{"compound": "GdPdSb(10-10) surface", "space_group": "P63mc", "system": "3.9 Å film", "method": "DFT (r2SCAN)", "density of states within about 0.2 eV of the Fermi level [states/eV per atom]": 0.346, "spin polarisation near the Fermi level [%]": 32.82, "largest spin moment on one atom [μB]": 7.173}
{"compound": "PtBr3", "space_group": "C2/c", "method": "MS0", "remark": "doubtful: it includes the strain energy of another functional's geometry", "formation energy [eV/atom]": -0.3, "experiment": "PtBr3 (R-3): formation enthalpy = -30.5 kcal/mol, or -0.331 eV/atom (298 K)"}
{"compound": "YNiAl4Ge2(11-20) surface", "space_group": "R-3m", "system": "6.1 Å film", "method": "DFT (PBEsol)", "density of states within about 0.2 eV of the Fermi level [states/eV per atom]": 0.431}
{"compound": "NaAgTl2F6", "space_group": "R3", "system": "Cd substituting for Tl (6-fold site), 1 in 6", "method": "DFT (PBEsol)", "theoretical gap between filled and empty levels [eV]": 0.100}
{"compound": "Cu3Au-type Pt3Sn", "system": "Lu at the Sn position, 1 in 8", "method": "hybrid DFT (HSE06)", "substitution energy [eV]": -2.6}
{"compound": "Nb2C", "space_group": "P-3m1", "system": "Na at the Nb position, 1 in 18", "method": "DFT (PBEsol)", "density of states within about 0.4 eV of the Fermi level [states/eV per atom]": 0.536}
{"compound": "GdVO4", "space_group": "I41/amd", "method": "DFT (r2SCAN)", "volume [Å³/atom]": 14, "experiment": "volume = 13.63 Å³/atom (diffraction)"}
{"compound": "TiVC", "space_group": "I41md", "method": "mBEEF", "density of states within about 0.4 eV of the Fermi level [states/eV per atom]": 0.664}
{"compound": "Ti2Pt2SSe7", "space_group": "P3m1", "system": "Sb at the Se position (site 6 of 7), 1 in 21", "method": "HSE12", "density of states within about 0.4 eV of the Fermi level [states/eV per atom]": 0.140}
{"compound": "Mg3ZnO4", "space_group": "Imm2", "method": "hybrid DFT (HSE06)", "volume [Å³/atom]": 11}
{"compound": "In5AsSb4", "space_group": "I-4", "system": "(100) surface, 10.2 Å film", "method": "HISS+SOC", "remark": "doubtful: the cells may differ in a second way, such as a distortion that only some of them made, so their differences needn't come from the stated change", "ionization energy [eV]": 5.2}
{"compound": "NaMgCuF6(11-20) surface", "space_group": "P312", "system": "5.1 Å film", "method": "DFT (r2SCAN)", "remark": "doubtful: the run may have ended in a false, metastable or unconverged electronic or spin state", "largest spin moment on one atom [μB]": 0.063}